Relaxed structures from a DFT study of W on Mg's site in MgAl2O4 (Fd-3m)

They can include metastable forms and reference structures, such as a clean host or a free molecule. Learned potentials proposed many of the starting structures, and made any amorphous part.

A periodic cell (Al24Mg11O48W, charge +4), relaxed in r2SCAN with forces of up to 0.34 eV/Å left:
84
Lattice="-8.0847 -4.0424 4.0424 -4.0424 4.0424 8.0847 -4.0424 8.0847 -4.0424" pbc="T T T"
Al -4.034 5.9 -2.021
O -5.895 6.205 -1.945
O -4.104 6.221 -0.169
O -5.9 7.999 -0.159
Al -2.154 2.005 0.003
O -10.091 4.017 -0.008
Al -7.943 4.051 -0.004
Al -6.022 6.081 -0.027
O -3.966 1.891 0.125
O -6.12 4.182 0.092
O -7.966 5.962 0.099
Mg -7.082 1.009 1.026
W -11.115 5.054 1.006
Mg -7.073 9.096 0.999
O -3.967 0.114 1.905
O -10.217 1.881 1.905
O -2.108 1.886 1.894
O -7.982 4.185 1.88
O -6.115 5.968 1.871
Al -2.153 -0.005 2.014
Al -4.069 2.027 2.027
O -12.131 4.02 2.034
Al -6.021 4.043 2.017
O -10.092 6.089 2.027
Al -7.939 6.07 2.006
O -5.971 2.148 2.128
O -4.133 3.924 2.104
O -8.234 7.932 2.102
O -8.173 -0.167 2.173
Mg -5.063 -0.99 3.011
Mg -9.084 3.048 3.039
Mg -5.022 7.044 3.028
O -9.949 -0.167 3.95
O -4.152 2.131 3.928
O -5.94 3.965 3.912
O -8.247 6.135 3.876
O -10.021 7.931 3.889
O -8.1 -2.009 4.023
Al -8.084 0.145 4.039
Al -6.056 2.066 4.025
Al -4.042 4.031 4.003
Al -8.097 8.032 4.025
O -10.242 4.186 4.141
O -6.191 0.107 4.162
O -7.969 1.963 4.153
Al -12.126 4.051 4.179
O -12.023 5.961 4.157
Al -10.116 6.071 4.186
O -6.177 8.109 4.159
O -7.963 9.966 4.16
Mg -11.097 1.009 5.041
Mg -11.124 9.096 5.05
Mg -7.072 5.047 5.05
O -7.961 0.106 5.932
O -6.185 1.962 5.938
O -7.963 8.108 5.945
O -12.03 4.181 6.002
O -3.91 4.154 5.967
O -10.251 5.968 6.008
Al -6.068 0.146 6.054
Al -8.097 2.066 6.066
Al -10.105 4.042 6.102
Al -12.149 6.08 6.101
Al -6.044 8.023 6.079
O -9.995 2.147 6.152
O -8.21 3.964 6.183
O -5.9 6.122 6.223
O -14.067 6.205 6.226
O -12.282 7.999 6.223
Mg -9.111 -0.99 7.06
Mg -5.062 3.026 7.061
Mg -9.094 7.043 7.101
O -8.195 2.131 7.971
O -10.018 3.923 7.99
O -12.291 6.222 8.019
Al -10.095 2.027 8.053
Al -8.119 4.031 8.081
Al -14.144 5.901 8.088
O -10.217 0.114 8.156
O -11.998 1.891 8.156
O -6.154 4.154 8.213
Al -10.109 -0.005 9.969
O -10.228 1.885 10.015
Al -12.119 2.005 9.969

A periodic cell (Al24Mg11O48W, charge +2, atomic moments summing to 1.9 μB), relaxed in r2SCAN with forces of up to 0.23 eV/Å left:
84
Lattice="-8.0847 -4.0424 4.0424 -4.0424 4.0424 8.0847 -4.0424 8.0847 -4.0424" pbc="T T T"
Al -4.041 5.989 -2.02
O -5.933 6.184 -1.924
O -10.009 3.938 -0.088
O -4.135 6.19 -0.132
O -5.933 7.982 -0.13
Al -2.086 2.019 -0.006
Al -8.017 4.041 -0.004
Al -6.048 6.068 -0.01
O -3.945 1.903 0.113
O -6.151 4.162 0.103
O -7.977 5.953 0.105
Mg -7.074 1.009 1.012
W -11.123 5.06 1.001
Mg -7.072 9.093 1.005
O -3.941 0.114 1.903
O -10.218 1.908 1.906
O -2.113 1.901 1.9
O -7.981 4.165 1.898
O -6.15 5.957 1.895
Al -2.081 -0.004 2.017
Al -4.05 2.024 2.023
Al -6.046 4.04 2.02
Al -8.017 6.067 2.017
O -8.188 -0.129 2.142
O -5.959 2.135 2.129
O -12.214 3.939 2.114
O -4.143 3.927 2.12
O -10.005 6.158 2.111
O -8.208 7.959 2.12
Mg -5.047 -0.997 3.015
Mg -9.084 3.032 3.038
Mg -5.04 7.061 3.029
O -8.184 -1.921 3.939
O -9.981 -0.129 3.934
O -4.15 2.128 3.93
O -5.947 3.943 3.925
O -8.212 6.159 3.911
O -10.003 7.958 3.914
Al -8.088 0.07 4.035
Al -6.058 2.035 4.032
Al -4.044 4.036 4.027
Al -8.088 8.066 4.034
Al -12.127 4.041 4.106
O -10.224 4.165 4.142
O -12.016 5.953 4.144
Al -10.105 6.067 4.108
O -6.181 0.097 4.154
O -7.97 1.929 4.153
O -6.175 8.162 4.153
O -7.969 9.992 4.154
Mg -11.11 1.009 5.048
Mg -7.073 5.05 5.049
Mg -11.117 9.093 5.051
O -7.967 0.097 5.941
O -6.179 1.925 5.943
O -7.97 8.161 5.948
O -12.019 4.162 5.971
O -3.923 4.155 5.966
O -10.228 5.957 5.974
Al -6.062 0.065 6.059
Al -8.09 2.036 6.064
Al -10.102 4.039 6.076
Al -12.133 6.068 6.075
Al -6.057 8.064 6.066
O -9.993 2.134 6.163
O -8.197 3.942 6.175
O -14.047 6.184 6.19
O -5.935 6.157 6.187
O -12.253 7.982 6.19
Mg -9.108 -0.997 7.074
Mg -5.063 3.021 7.06
Mg -9.093 7.061 7.084
O -8.192 2.128 7.972
O -10.001 3.926 7.979
O -12.255 6.189 7.988
Al -10.1 2.024 8.071
Al -8.095 4.036 8.079
Al -14.143 5.991 8.083
O -10.219 0.114 8.181
O -12.009 1.903 8.177
O -6.156 4.156 8.199
Al -10.105 -0.004 10.042
O -10.223 1.9 10.011
Al -12.128 2.019 10.035

A periodic cell (Al24Mg11O48W, atomic moments summing to 3.4 μB), relaxed in r2SCAN with forces of up to 0.48 eV/Å left:
84
Lattice="-8.0847 -4.0424 4.0424 -4.0424 4.0424 8.0847 -4.0424 8.0847 -4.0424" pbc="T T T"
Al -4.057 5.989 -2.031
O -5.984 6.133 -1.9
O -10.047 3.806 -0.2
O -4.152 6.16 -0.119
O -5.947 7.96 -0.13
Al -2.018 2.013 0
Al -8.068 4.021 -0.007
Al -6.064 6.05 -0.014
O -3.935 1.902 0.116
O -6.166 4.149 0.099
O -7.991 5.944 0.119
Mg -7.075 1.012 1.017
Mg -7.067 9.097 0.968
W -10.883 5.009 1.242
O -3.96 0.092 1.918
O -10.223 1.858 1.899
O -2.141 1.887 1.911
O -7.93 4.168 1.902
O -6.145 5.965 1.895
Al -2.068 -0.032 2.005
Al -4.045 2.014 2.018
Al -6.044 4.044 2.006
Al -8.014 6.097 2.033
O -8.191 -0.112 2.118
O -5.95 2.14 2.117
O -12.322 3.806 2.077
O -4.145 3.933 2.116
O -8.154 8.015 2.14
O -9.923 6.397 2.201
Mg -9.151 3.086 2.971
Mg -5.034 7.063 3.032
Mg -5.097 -1.023 3.051
O -8.223 -1.875 3.899
O -10.005 -0.112 3.933
O -4.159 2.137 3.918
O -5.947 3.95 3.91
O -8.185 6.174 3.937
Al -8.089 0.021 4.034
Al -6.078 2.053 4.021
Al -4.039 4.041 4.025
O -9.982 8.015 3.968
Al -8.076 8.079 4.047
O -7.995 1.951 4.128
Al -12.128 4.022 4.054
O -12.003 5.946 4.133
Al -10.089 6.098 4.108
O -6.167 8.155 4.148
O -7.976 9.958 4.145
O -6.174 0.159 4.159
O -10.22 4.168 4.192
Mg -11.107 1.012 5.048
Mg -7.069 5.038 5.053
Mg -11.153 9.098 5.055
O -7.963 0.159 5.949
O -6.174 1.983 5.949
O -3.93 4.142 5.925
Al -8.102 2.054 6.045
O -12.023 4.15 5.957
O -10.229 5.965 5.978
O -7.975 8.153 5.955
Al -6.039 0.135 6.083
Al -10.116 4.044 6.078
O -14.024 6.131 6.136
Al -12.137 6.051 6.059
Al -6.056 8.061 6.067
O -10.007 2.139 6.172
O -8.212 3.951 6.176
O -5.957 6.162 6.165
O -12.251 7.961 6.174
Mg -9.072 -1.022 7.026
Mg -5.021 3.061 7.102
Mg -9.09 7.062 7.089
O -8.205 2.137 7.964
O -10.007 3.933 7.977
O -12.24 6.159 7.972
Al -10.104 2.014 8.077
Al -8.098 4.04 8.084
Al -14.153 5.991 8.064
O -10.204 0.092 8.163
O -12.007 1.903 8.187
O -6.197 4.142 8.192
O -10.212 1.887 9.981
Al -10.117 -0.033 10.054
Al -12.123 2.013 10.105

A periodic cell (Al24Mg11O48W, charge -2, atomic moments summing to 3.4 μB), relaxed in r2SCAN with forces of up to 0.36 eV/Å left:
84
Lattice="-8.0847 -4.0424 4.0424 -4.0424 4.0424 8.0847 -4.0424 8.0847 -4.0424" pbc="T T T"
Al -4.026 6.091 -2.004
O -5.965 6.141 -1.864
O -9.962 3.911 -0.175
O -4.134 6.179 -0.088
O -5.971 7.976 -0.086
Al -2.095 1.891 -0.032
Al -8.098 4.074 -0.005
Al -6.058 6.072 0.013
O -4.003 1.868 0.103
O -6.179 4.163 0.108
O -7.956 5.978 0.131
W -11.249 5.541 0.873
Mg -7.092 9.152 0.983
Mg -7.11 0.976 1.056
O -2.224 1.833 1.894
O -7.969 4.188 1.919
O -6.153 5.965 1.916
Al -2.113 -0.05 2.048
O -4.092 0.065 1.984
O -10.169 1.902 1.954
Al -4.101 1.968 2.005
O -4.163 3.919 2.049
Al -6.068 4.044 1.999
Al -8.041 6.113 2.049
Al -10.058 -0.02 2.064
O -5.995 2.151 2.117
Al -10.02 8.234 2.102
O -8.148 -0.232 2.189
O -12.296 3.912 2.159
O -8.108 8.045 2.197
O -9.863 6.3 2.259
Mg -9.083 3.067 3.04
Mg -5.049 7.096 3.027
Mg -5.251 -1.092 3.145
O -8.602 -2.886 3.521
O -4.136 2.145 3.852
O -5.939 3.966 3.887
Al -3.972 3.999 3.922
O -9.934 -0.232 3.974
Al -12.128 4.073 4.023
O -8.145 6.216 3.978
O -9.925 8.045 4.014
Al -6.035 2.105 4.079
Al -10.074 6.114 4.081
Al -8.031 8.124 4.092
Al -7.927 -0.085 4.196
O -7.947 1.948 4.175
O -10.205 4.188 4.154
O -11.992 5.977 4.166
O -6.121 8.229 4.181
O -7.938 10.034 4.185
O -6.003 0.307 4.264
Mg -11.066 0.976 5.012
Mg -7.089 5.019 5.034
Mg -11.14 9.151 5.031
O -3.83 3.968 5.717
O -12.014 4.163 5.942
O -6.109 2.09 6.014
O -10.207 5.964 5.969
O -7.941 8.229 6.002
O -7.859 0.307 6.118
Al -8.044 2.105 6.087
O -10.006 2.151 6.127
Al -10.123 4.045 6.054
Al -12.109 6.071 6.064
O -6.047 6.21 6.076
O -8.236 3.966 6.182
O -13.986 6.142 6.159
O -12.209 7.975 6.152
Mg -8.978 -1.092 6.871
Mg -9.095 7.095 7.073
Mg -4.96 3.252 7.163
O -10.139 0.064 8.03
Al -10.117 1.968 8.021
O -8.271 2.145 7.986
O -10.074 3.919 7.96
O -12.211 6.18 7.987
O -12.019 1.868 8.119
Al -14.127 6.091 8.097
Al -8.201 3.999 8.151
O -6.406 3.967 8.293
O -10.227 1.834 9.898
Al -10.075 -0.049 10.009
Al -12.153 1.891 10.028

A periodic cell (Al24Mg11O48W, charge -4), relaxed in r2SCAN with forces of up to 0.16 eV/Å left:
84
Lattice="-8.0847 -4.0424 4.0424 -4.0424 4.0424 8.0847 -4.0424 8.0847 -4.0424" pbc="T T T"
Al -4.045 6.065 -2.034
Al -6.117 8.046 -1.979
O -5.967 6.119 -1.924
O -9.948 3.859 -0.174
O -4.155 6.125 -0.095
O -5.992 7.929 -0.079
Al -2.02 1.943 0.041
Al -8.062 4.008 -0.042
O -6.098 4.134 0.034
Al -6.053 6.023 -0.033
O -3.947 1.913 0.145
O -7.896 5.89 0.052
W -11.106 5.759 1.02
Mg -7.142 9.1 0.984
Mg -7.088 1.044 1.124
O -7.796 4.043 1.815
O -10.204 1.893 1.919
Al -5.976 4.064 1.941
O -6.161 5.952 1.874
Al -10.084 -0.025 2.038
O -4.039 0.087 2.03
O -2.198 1.861 1.951
Al -8.116 5.986 1.958
Al -4.051 1.998 2.058
O -5.9 2.216 2.092
O -4.082 3.976 2.071
O -8.214 7.92 2.116
O -8.185 -0.178 2.164
O -12.297 3.857 2.176
O -9.77 5.21 2.349
Mg -9.2 3.272 2.922
Mg -5.088 7.032 3.062
Mg -5.301 -1.084 3.292
O -8.421 -2.779 3.702
O -9.959 -0.178 3.937
O -4.111 2.218 3.903
O -5.877 4.085 3.854
O -8.183 6.168 3.94
O -10.007 7.92 3.908
Al -3.919 4.056 3.95
Al -10.167 5.986 4.003
Al -8.115 8.066 4.008
O -6.1 0.527 4.099
O -8.005 2.195 4.117
Al -6.073 2.268 4.081
Al -12.165 4.008 4.062
O -7.987 9.985 4.136
Al -7.958 0.015 4.164
O -12.072 5.89 4.226
O -6.182 8.19 4.157
O -10.307 4.044 4.324
Mg -10.998 1.044 5.034
Mg -7.08 5.033 5.043
Mg -11.139 9.1 4.981
O -3.83 4.063 5.775
Al -6.193 -0.067 5.929
O -7.966 8.19 5.94
O -8.024 0.527 6.022
Al -8.041 2.268 6.049
O -6.154 2.279 5.969
O -12.088 4.134 6.024
O -10.249 5.953 5.962
Al -14.101 8.047 6.006
Al -10.182 4.065 6.145
Al -12.155 6.023 6.069
O -5.985 6.17 6.137
O -12.201 7.93 6.131
O -10.03 2.218 6.222
O -8.269 4.084 6.245
O -14.046 6.12 6.156
Mg -8.831 -1.085 6.821
Mg -9.061 7.032 7.034
Mg -4.943 3.291 7.179
O -8.22 2.218 8.011
O -10.051 3.976 8.04
O -12.218 6.125 7.966
O -10.092 0.087 8.083
Al -10.064 1.999 8.071
Al -14.157 6.066 8.078
O -11.978 1.913 8.176
Al -8.172 4.057 8.204
O -6.347 4.063 8.292
O -10.171 1.862 9.924
Al -12.081 1.944 10.103

A periodic cell (Al24Mg11O48W, charge -4, atomic moments summing to 1.6 μB), relaxed in r2SCAN with forces of up to 0.47 eV/Å left:
84
Lattice="-8.0847 -4.0424 4.0424 -4.0424 4.0424 8.0847 -4.0424 8.0847 -4.0424" pbc="T T T"
Al -4.042 6.084 -2.031
Al -6.111 8.045 -1.985
O -5.968 6.127 -1.914
O -9.951 3.876 -0.165
O -4.158 6.137 -0.092
O -5.988 7.939 -0.078
Al -2.005 1.934 0.03
Al -8.068 4.017 -0.034
O -6.098 4.145 0.034
Al -6.052 6.032 -0.024
O -3.945 1.9 0.136
O -7.904 5.904 0.076
W -11.117 5.829 1.007
Mg -7.133 9.105 0.988
Mg -7.09 1.043 1.107
O -7.785 4.033 1.814
O -10.202 1.91 1.92
O -2.205 1.852 1.942
Al -5.977 4.057 1.942
O -6.155 5.951 1.887
Al -10.089 -0.016 2.034
O -4.043 0.076 2.026
Al -4.054 1.986 2.045
Al -8.103 5.99 1.987
O -8.191 -0.167 2.147
O -5.901 2.206 2.086
O -4.089 3.968 2.073
O -8.209 7.928 2.119
O -12.288 3.877 2.171
O -9.72 5.281 2.399
Mg -9.203 3.304 2.919
Mg -5.084 7.042 3.071
Mg -5.286 -1.093 3.256
O -8.47 -2.804 3.653
O -9.976 -0.167 3.931
O -4.117 2.198 3.891
O -5.886 4.05 3.868
O -10.003 7.93 3.914
Al -3.923 4.041 3.95
Al -10.139 5.99 4.015
O -8.144 6.201 3.977
Al -8.104 8.078 4.019
Al -7.98 0.026 4.142
O -6.102 0.493 4.075
O -8.007 2.155 4.115
Al -6.071 2.235 4.061
Al -12.157 4.017 4.055
O -7.985 9.996 4.138
O -12.049 5.903 4.22
O -6.175 8.214 4.153
O -10.309 4.034 4.335
Mg -11.016 1.043 5.033
Mg -7.076 5.031 5.047
Mg -11.135 9.105 4.99
O -3.825 4.029 5.758
O -7.969 8.214 5.947
Al -6.169 0.027 5.956
O -8.049 0.494 6.019
O -6.142 2.16 5.981
O -12.088 4.144 6.024
O -10.236 5.951 5.966
Al -14.107 8.044 6.012
Al -8.062 2.235 6.051
Al -10.181 4.058 6.144
Al -12.147 6.032 6.071
O -6.006 6.194 6.116
O -12.201 7.939 6.135
O -10.037 2.207 6.221
O -8.255 4.051 6.236
O -14.036 6.127 6.155
Mg -8.864 -1.095 6.835
Mg -9.053 7.042 7.038
Mg -4.943 3.301 7.179
O -8.232 2.198 8.005
O -10.049 3.968 8.033
O -12.215 6.137 7.964
O -10.097 0.077 8.079
Al -10.077 1.987 8.068
Al -14.153 6.084 8.081
O -11.986 1.9 8.177
Al -8.172 4.042 8.199
O -6.364 4.029 8.297
O -10.181 1.853 9.918
Al -12.092 1.934 10.118

A periodic cell (Al24Mg11O48W, charge -3, atomic moments summing to 2.6 μB), relaxed in r2SCAN with forces of up to 0.29 eV/Å left:
84
Lattice="-8.0847 -4.0424 4.0424 -4.0424 4.0424 8.0847 -4.0424 8.0847 -4.0424" pbc="T T T"
Al -4.036 6.101 -2.031
Al -6.108 8.057 -1.994
O -5.96 6.149 -1.915
O -9.962 3.931 -0.15
O -4.154 6.159 -0.104
O -5.986 7.955 -0.081
Al -2.037 1.925 -0.008
Al -8.058 4.028 -0.031
O -6.107 4.164 0.03
Al -6.057 6.05 -0.022
O -3.948 1.899 0.126
O -7.937 5.921 0.094
W -11.116 5.72 1.006
Mg -7.133 9.105 1.007
Mg -7.105 1.044 1.105
O -7.781 4.037 1.824
O -10.2 1.925 1.922
O -2.164 1.867 1.916
Al -5.971 4.049 1.941
O -6.148 5.952 1.888
Al -10.093 -0.009 2.03
O -4.022 0.09 2.014
Al -4.041 1.996 2.033
Al -8.067 5.982 2.022
O -5.898 2.193 2.083
O -4.083 3.96 2.066
O -8.22 7.909 2.117
O -8.189 -0.185 2.159
O -12.273 3.931 2.16
O -9.704 5.307 2.418
Mg -9.184 3.29 2.938
Mg -5.083 7.055 3.069
Mg -5.222 -1.039 3.194
O -8.484 -2.79 3.638
O -9.964 -0.185 3.933
O -4.109 2.181 3.883
O -5.884 4.03 3.868
Al -3.937 4.033 3.948
O -10.005 7.909 3.903
O -8.126 6.202 3.997
Al -8.098 8.082 4.025
Al -7.991 -0.009 4.131
O -6.114 0.444 4.078
O -8.004 2.115 4.118
Al -6.071 2.205 4.051
Al -12.153 4.028 4.064
Al -10.101 5.982 4.056
O -7.984 10.008 4.138
O -12.028 5.921 4.186
O -6.173 8.23 4.152
O -10.299 4.037 4.341
Mg -11.017 1.044 5.018
Mg -7.074 5.007 5.048
Mg -11.116 9.105 4.989
O -3.84 4.026 5.756
O -7.97 8.23 5.949
Al -6.157 0.001 5.965
O -8.045 0.444 6.008
O -6.143 2.103 5.98
O -12.093 4.164 6.015
O -10.234 5.952 5.974
Al -14.116 8.057 6.014
Al -8.071 2.205 6.051
Al -12.145 6.05 6.066
O -6.02 6.194 6.102
O -12.203 7.955 6.136
O -10.04 2.193 6.224
Al -10.182 4.048 6.151
O -8.255 4.03 6.238
O -14.037 6.149 6.162
Mg -8.929 -1.039 6.901
Mg -9.054 7.055 7.039
Mg -4.962 3.28 7.16
O -8.239 2.18 8.013
O -10.056 3.96 8.04
O -12.226 6.159 7.968
O -10.108 0.09 8.101
Al -10.089 1.996 8.081
Al -14.153 6.101 8.086
O -11.996 1.899 8.175
Al -8.174 4.033 8.185
O -6.367 4.025 8.283
O -10.207 1.867 9.958
Al -12.131 1.925 10.086

A periodic cell (Al24Mg11O48W, charge -1, atomic moments summing to 2.6 μB), relaxed in r2SCAN:
84
Lattice="-8.0847 -4.0424 4.0424 -4.0424 4.0424 8.0847 -4.0424 8.0847 -4.0424" pbc="T T T"
Al -4.024 6.08 -2.004
O -5.961 6.145 -1.879
O -9.995 3.916 -0.168
O -4.133 6.178 -0.098
O -5.964 7.975 -0.095
Al -2.102 1.892 -0.033
Al -8.099 4.069 -0.008
Al -6.058 6.07 0.003
O -3.995 1.877 0.102
O -6.186 4.164 0.105
O -7.964 5.979 0.124
W -11.179 5.492 0.927
Mg -7.088 9.141 0.979
Mg -7.112 0.974 1.055
O -2.2 1.842 1.888
O -7.986 4.19 1.913
O -6.159 5.966 1.908
Al -2.103 -0.045 2.039
O -4.057 0.074 1.967
O -10.167 1.888 1.956
Al -4.092 1.979 2.004
Al -6.071 4.044 1.994
Al -8.033 6.114 2.036
Al -10.054 -0.034 2.068
O -5.994 2.148 2.118
O -12.287 3.915 2.136
O -4.162 3.92 2.053
O -8.131 -0.245 2.218
O -9.906 6.292 2.223
O -8.123 8.036 2.188
Mg -9.077 3.053 3.047
Mg -5.047 7.091 3.017
Mg -5.209 -1.07 3.111
O -8.505 -2.781 3.615
O -4.139 2.147 3.861
O -5.946 3.964 3.883
Al -3.988 4.008 3.929
O -9.902 -0.246 3.991
Al -12.13 4.068 4.023
O -8.169 6.205 3.955
O -9.935 8.037 4
Al -6.038 2.1 4.068
O -10.209 4.19 4.141
Al -10.088 6.114 4.091
Al -8.033 8.113 4.091
Al -7.933 -0.066 4.186
O -7.947 1.932 4.175
O -11.999 5.98 4.159
O -6.12 8.212 4.187
O -7.938 10.02 4.186
O -6.026 0.283 4.252
Mg -11.066 0.972 5.011
Mg -7.096 5.02 5.027
Mg -11.143 9.142 5.037
O -3.865 4.009 5.744
O -12.018 4.165 5.937
O -6.111 2.077 6.013
O -10.215 5.968 5.965
O -7.935 8.212 6.003
Al -5.975 0.186 6.147
O -7.87 0.279 6.093
O -10.004 2.147 6.129
Al -8.055 2.098 6.084
Al -10.127 4.044 6.052
Al -12.121 6.07 6.064
O -6.024 6.178 6.097
O -8.239 3.963 6.178
O -14.003 6.145 6.161
O -12.22 7.976 6.16
Mg -9.012 -1.07 6.915
Mg -9.104 7.091 7.077
Mg -4.957 3.237 7.165
Al -10.118 1.98 8.029
O -8.26 2.146 7.983
O -10.069 3.92 7.96
O -12.224 6.181 7.99
O -10.156 0.074 8.064
O -12.02 1.878 8.126
Al -8.192 4.007 8.135
Al -14.129 6.078 8.098
O -6.377 4.009 8.259
O -10.234 1.842 9.919
Al -10.085 -0.046 10.015
Al -12.156 1.893 10.019

A periodic cell (Al24Mg11O48W, charge -1, atomic moments summing to 4.1 μB), relaxed in r2SCAN with forces of up to 0.34 eV/Å left:
84
Lattice="-8.0847 -4.0424 4.0424 -4.0424 4.0424 8.0847 -4.0424 8.0847 -4.0424" pbc="T T T"
Al -4.024 6.077 -2.003
O -5.956 6.15 -1.871
O -9.966 3.898 -0.149
O -4.132 6.174 -0.089
O -5.954 7.98 -0.096
Al -2.125 1.904 -0.047
Al -8.088 4.068 0.003
Al -6.053 6.071 0.013
O -4.001 1.873 0.103
O -6.173 4.161 0.112
O -7.951 5.978 0.131
W -11.187 5.475 0.935
Mg -7.099 0.975 1.045
Mg -7.069 9.14 0.989
O -2.205 1.845 1.884
O -7.963 4.19 1.92
O -6.145 5.964 1.917
Al -10.078 -0.025 2.044
Al -2.09 -0.043 2.039
O -4.052 0.064 1.963
O -10.169 1.885 1.953
Al -4.091 1.97 2.009
Al -6.064 4.043 2.001
Al -8.025 6.113 2.05
O -5.989 2.139 2.122
O -4.157 3.907 2.066
Al -10.032 8.212 2.09
O -8.14 -0.221 2.218
O -12.271 3.898 2.156
O -8.124 8.045 2.177
O -9.848 6.301 2.274
Mg -9.104 3.087 3.018
Mg -5.048 7.094 3.022
Mg -5.196 -1.09 3.112
O -8.549 -2.665 3.574
O -4.147 2.121 3.873
O -5.938 3.951 3.894
Al -3.989 3.994 3.943
O -9.904 -0.221 3.982
Al -12.119 4.068 4.035
O -8.144 6.225 3.978
O -9.945 8.045 3.998
Al -8.008 0.069 4.115
Al -6.035 2.086 4.064
Al -10.072 6.113 4.098
Al -8.042 8.125 4.08
O -6.104 0.239 4.216
O -7.964 1.966 4.158
O -10.202 4.19 4.159
O -11.991 5.978 4.172
O -6.123 8.221 4.179
O -7.94 10.029 4.183
Mg -11.077 0.975 5.024
Mg -7.099 5.013 5.024
Mg -11.133 9.14 5.053
O -3.866 4.009 5.76
O -12.011 4.162 5.95
O -7.906 0.239 6.018
O -6.128 2.038 5.994
O -10.206 5.964 5.977
O -7.944 8.221 5.999
O -10 2.139 6.134
Al -8.059 2.086 6.087
Al -10.121 4.042 6.058
Al -12.109 6.071 6.07
O -6.052 6.205 6.07
O -8.229 3.951 6.185
O -13.994 6.15 6.167
O -12.218 7.98 6.169
Mg -9.011 -1.09 6.927
Mg -9.1 7.094 7.074
Mg -4.964 3.228 7.159
Al -10.114 1.97 8.031
O -8.249 2.121 7.976
O -10.057 3.907 7.966
O -12.212 6.174 7.991
O -10.16 0.064 8.07
O -12.019 1.873 8.122
Al -8.18 3.994 8.134
Al -14.125 6.077 8.098
O -6.363 4.009 8.256
O -10.238 1.845 9.917
Al -10.083 -0.043 10.033
Al -12.17 1.904 9.998

A periodic cell (Al24Mg11O48W, charge +1, atomic moments summing to 2.7 μB), relaxed in r2SCAN with forces of up to 0.25 eV/Å left:
84
Lattice="-8.0847 -4.0424 4.0424 -4.0424 4.0424 8.0847 -4.0424 8.0847 -4.0424" pbc="T T T"
Al -4.05 5.959 -2.019
O -5.963 6.144 -1.913
O -10.006 3.791 -0.099
O -4.156 6.143 -0.109
O -5.939 7.96 -0.136
Al -2.051 2.042 0.012
Al -8.051 4.008 -0.002
Al -6.065 6.044 -0.012
O -3.932 1.915 0.123
O -6.172 4.14 0.109
O -7.994 5.936 0.101
Mg -7.06 1.014 1.016
W -11.121 5.038 1.003
Mg -7.067 9.086 0.983
O -3.938 0.114 1.915
O -10.216 1.864 1.906
O -2.108 1.896 1.913
O -7.992 4.164 1.897
O -6.17 5.954 1.893
Al -2.059 -0.029 2.016
Al -4.04 2.03 2.031
Al -6.055 4.048 2.02
Al -8.054 6.08 2.003
O -8.19 -0.101 2.126
O -5.951 2.149 2.132
O -12.223 3.79 2.117
O -4.142 3.939 2.13
O -10.019 6.303 2.102
O -8.19 7.982 2.119
Mg -5.064 -0.993 3.038
Mg -9.112 3.033 3.011
Mg -5.038 7.052 3.018
O -9.996 -0.101 3.933
O -4.144 2.148 3.934
O -5.944 3.96 3.926
O -8.222 6.157 3.901
O -10.003 7.982 3.932
O -8.17 -1.777 3.953
Al -8.086 0.098 4.036
Al -6.056 2.059 4.038
Al -4.035 4.052 4.036
Al -8.092 8.058 4.03
O -6.17 0.161 4.148
O -7.973 1.964 4.149
Al -12.125 4.008 4.072
O -10.226 4.164 4.13
O -12.021 5.936 4.129
Al -10.12 6.08 4.068
O -6.175 8.134 4.149
O -7.973 9.949 4.149
Mg -7.072 5.067 5.05
Mg -11.106 1.014 5.063
Mg -11.14 9.086 5.055
O -7.973 8.134 5.947
O -7.974 0.161 5.952
O -6.17 1.962 5.952
O -12.014 4.14 5.951
O -3.918 4.166 5.971
O -10.229 5.954 5.953
Al -6.06 0.094 6.063
Al -8.084 2.059 6.067
Al -10.102 4.048 6.067
Al -12.135 6.045 6.058
Al -6.056 8.059 6.067
O -9.99 2.149 6.171
O -8.196 3.96 6.179
O -14.036 6.144 6.16
O -5.924 6.158 6.198
O -12.258 7.96 6.184
Mg -9.084 -0.993 7.059
Mg -5.035 3.033 7.088
Mg -9.105 7.052 7.084
O -8.189 2.148 7.978
O -9.992 3.938 7.98
O -12.232 6.143 7.966
Al -10.092 2.03 8.082
Al -8.087 4.052 8.087
Al -14.141 5.96 8.073
O -10.207 0.114 8.185
O -11.999 1.915 8.19
O -6.152 4.166 8.205
O -10.21 1.896 10.015
Al -10.107 -0.029 10.064
Al -12.111 2.041 10.071
